{"compound": "tetragonal KRbBrI", "space_group": "P4/mmm, tetragonal", "system": "(1 1 0) slab, film thickness 13.8 Å", "method": "DFT-LDA", "computed smallest valence-to-conduction band gap at the same k-point [eV]": 3.833}
{"compound": "YOCl", "space_group": "R-3m", "system": "Te substituting for Cl, 1 in 8", "method": "r²SCAN+D3(BJ)-ATM", "net magnetic moment of the simulation cell (spin only) [μ_B]": 1}
{"compound": "cubic Ti-Al compound Ti7Al", "space_group": "Fm-3m, cubic", "system": "neutral antisite Al on the Ti sublattice (next to 2 Al and 10 Ti), supercell size: 32 atoms, chemical potential limit: Ti-rich", "method": "TM", "remark": "doubtful: it includes the strain energy of another functional's geometry", "energy of formation [eV]": -0.2}
{"compound": "monoclinic Al4CdAsP3S", "space_group": "Pm, monoclinic", "method": "DFT (PBEsol)", "electron effective mass [mₑ]": 0.34}
{"compound": "monoclinic Ru-Pd-Ga compound Ru5PdGa6", "space_group": "C2/m, monoclinic", "system": "Pb-on-Ga substitution (next to 6 Ga, 1 Pd and 7 Ru), substitution level 1/12", "method": "HSE06 hybrid DFT", "density of states N(E) averaged over approximately EF ± 0.4 eV [states/eV per atom]": 0.274}
{"compound": "orthorhombic Sc-Cu-Sn compound Sc2Cu2Sn", "space_group": "Cmmm, orthorhombic", "system": "(1 1 0) slab, film thickness 11.8 Å", "method": "HISS", "work function [eV]": 3.3}
{"compound": "monoclinic CaBi2O4 (calcium bismuth oxide)", "space_group": "C2/m, monoclinic", "system": "(0 0 1) slab, film thickness 12.2 Å", "method": "vdW-DF-C09", "surface energy σ [J/m²]": 0.5}
{"compound": "monoclinic Ga2Ag2S3Te", "space_group": "C2, monoclinic", "system": "Pb-on-Ga substitution, substitution level 1/8", "method": "DFT-LDA", "remark": "doubtful: it includes the strain energy of another functional's geometry", "substitution energy E_sub [eV]": 1.6}
{"compound": "monoclinic Hg2ZnS3 (mercury zinc sulfide)", "space_group": "C2, monoclinic", "system": "Cd-on-Hg substitution, substitution level 1/8", "method": "r2SCAN meta-GGA", "computed largest spacing between adjacent energy levels near the Fermi level [eV]": 1.769, "computed gap between the highest occupied and lowest unoccupied levels [eV]": 1.769}
{"compound": "trigonal HgAs2 (mercury arsenide)", "space_group": "P-3m1, trigonal", "system": "(10-11) slab, film thickness 5.6 Å", "method": "DFT (PBEsol)", "surface energy σ [J/m²]": 0.4}
{"compound": "cubic Ag-Cu-Sn compound AgCuSn", "space_group": "F-43m, cubic", "system": "(1 1 0) slab, film thickness 4.3 Å", "method": "optB86b-vdW", "work function [eV]": 4.4}
{"compound": "rhombohedral Sb2Se2Te", "space_group": "R3m, rhombohedral", "system": "Fe-on-Sb substitution (next to 3 Se and 3 Te), substitution level 1/14", "method": "mBEEF", "computed largest spacing between adjacent energy levels near the Fermi level [eV]": 0.428, "computed gap between the highest occupied and lowest unoccupied levels [eV]": 0.428}
{"compound": "orthorhombic Pd2B (palladium boride)", "space_group": "Pnnm, orthorhombic", "system": "(0 1 0) slab, film thickness 7.6 Å", "method": "r2SCAN meta-GGA", "remark": "doubtful", "density of states N(E) averaged over approximately EF ± 0.2 eV [states/eV per atom]": 0.294}
{"compound": "cubic Co4V4SiGe3", "space_group": "P-43m, cubic", "method": "DFT (PBEsol)", "remark": "doubtful", "average electronic part of the relative permittivity": 28.24, "long-wavelength index of refraction (isotropic average)": 5.314}
{"compound": "rhombohedral Zr3N2 (zirconium nitride)", "space_group": "R3m, rhombohedral", "system": "(11-20) slab, film thickness 8.0 Å", "method": "HSE06 hybrid DFT", "density of states N(E) averaged over approximately EF ± 0.2 eV [states/eV per atom]": 0.454}
{"compound": "cubic antiperovskite Sr3NBi", "measured": "band gap 0.89 eV (powder, diffuse reflectance)", "method": "GW (G0W0@r²SCAN)", "computed largest spacing between adjacent energy levels near the Fermi level [eV]": 0.387, "computed gap between the highest occupied and lowest unoccupied levels [eV]": 0.387}